Calculations on FePt3 (P4/mmm) with EAM (force field) yield a volume of 13.9 Å³ per atom. In experiments on FePt3 (Pm-3m), the volume is 14.42 Å³/atom (diffraction).
With PBE, we obtain for K2MgCrF6 (I4/mmm) (at a pressure of 10 GPa) a volume of 12.6 Å³ per atom.
Calculations on AuCu3V4O12 (R-3) with PBE+U yield a volume of 10.1 Å³ per atom.
Calculations on Nb2C (P-3m1) (-1% (0001) biaxial strain) with PBEsol yield a volume of 13.6 Å³ per atom.
Calculations on AgCd (Fd-3m) with PBEsol yield a volume of 18.2 Å³ per atom. In experiments on AgCd (Pm-3m), the volume is 18.46 Å³/atom (diffraction).
With PET-OMat-S (machine-learned potential), we obtain for PtCuSn2 (P-3m1) (-1% (0001) biaxial strain) a volume of 19.9 Å³ per atom.
Calculations on ordered Mg0.25Zn0.75O (Amm2) (-1% [010] uniaxial strain) with rigid-ion Morse (force field) yield a volume of 12.2 Å³ per atom.
Calculations on Au2Ag3Zn3 (P4mm) with PET-MAD-S 1.6 (machine-learned potential) yield a volume of 16.2 Å³ per atom.
Calculations on Pb3O2Se (I4/mmm) with vdW-DF-cx yield a volume of 22.2 Å³ per atom.
Calculations on Y4Sb2Se3 (P-43m) with PBE yield a volume of 36.6 Å³ per atom.
With r2SCAN, we obtain for L12 Pt3Zn (Pm-3m) a volume of 14.8 Å³ per atom. When Pt3Zn (Pm-3m) is measured, the volume is 14.75 Å³/atom (diffraction).
With LDA, we obtain for KScO2 (R-3m) a volume of 13.0 Å³ per atom.
With r2SCAN+rVV10, we obtain for arsenolite (As2O3) (Fd-3m) a volume of 16.1 Å³ per atom. When it is measured, the volume is 16.97 Å³/atom (295 K, diffraction).
With WC, we obtain for elpasolite Rb2KGaF6 (Fm-3m) a volume of 16.8 Å³ per atom.
With PET-MAD-S 1.6 (machine-learned potential), we obtain for Pd2CuBi (P-6m2) a volume of 19.1 Å³ per atom.
With MACE-MPA-0 (machine-learned potential), we obtain for Ni3Ag3Sn2 (Pmm2) a volume of 16.1 Å³ per atom.
Calculations on ordered CuIn0.5Al0.5O2 (C2/m) with PBEsol yield a volume of 11.8 Å³ per atom.
Calculations on VSn3S6Se2 (P2/m) (-0.8% biaxial strain in the (001) plane) with PBE+D3(BJ) yield a volume of 21.8 Å³ per atom.
Calculations on BaTi2HfO6 (R32) with SevenNet-l3i5 (machine-learned potential) yield a volume of 12.5 Å³ per atom.
Calculations on In2Ga2N3Sb (Amm2) with PBE yield a volume of 18.9 Å³ per atom.
With PBEsol, we obtain for ScTaSbP (P-6m2) (-2.4% [1-100] uniaxial strain) a volume of 19.1 Å³ per atom.
Calculations on Y2Sc2InN5 (I4/mmm) with PET-OMAD-S (machine-learned potential) yield a volume of 12.8 Å³ per atom.
With LDA, we obtain for MgSiO3 (Pbcn) (-2.4% (001) biaxial strain) a volume of 10.1 Å³ per atom. In experiments on unstrained MgSiO3 (Pbcn), the volume is 10.75 Å³/atom (diffraction).
Calculations on CuCrO2 (C2/m) (+0.5% (001) biaxial strain) with CHGNet 0.3.0 (machine-learned potential) (remark: doubtful) yield a volume of 11.6 Å³ per atom. Experiment gives unstrained CuCrO2 (R-3m) a volume of 10.91 Å³/atom (diffraction).
With MACE-MPA-0 (machine-learned potential), we obtain for Zr4PtZn (C2/m) (+2% (001) biaxial strain) a volume of 20.6 Å³ per atom.
Calculations on Si3Ge5 (Cm) (+1% biaxial strain in the (001) plane) with PET-OMat-S (machine-learned potential) yield a volume of 22.7 Å³ per atom.
With WC, we obtain for AlH3 (R-3c) (at 4.5 GPa) a volume of 7.2 Å³ per atom. As measured, AlH3 (Pnnm) at ambient pressure has a volume of 9.52 Å³/atom (293 K, diffraction).
With PBEsol, we obtain for Mg2AgCd (Fm-3m) (-1% [111] uniaxial strain) a volume of 18.7 Å³ per atom.
With PET-MAD-S 1.6 (machine-learned potential), we obtain for ordered Ba0.5Sr0.5Hf0.5Zr0.5O3 (R-3m) (+2% [1-100] uniaxial strain) a volume of 14.5 Å³ per atom.
Calculations on wurtzite HgTe (P63mc) with PBE yield a volume of 36.6 Å³ per atom. Experimentally, HgTe (F-43m) has a volume of 33.70 Å³/atom (diffraction).
Calculations on cubic BP with CHGNet 0.3.0 (machine-learned potential) yield a volume of 11.7 Å³ per atom. In the lab, it shows a volume of 11.68 Å³/atom (diffraction).
With EAM (force field), we obtain for ordered W0.25Mo0.75 (R-3m) a volume of 15.8 Å³ per atom.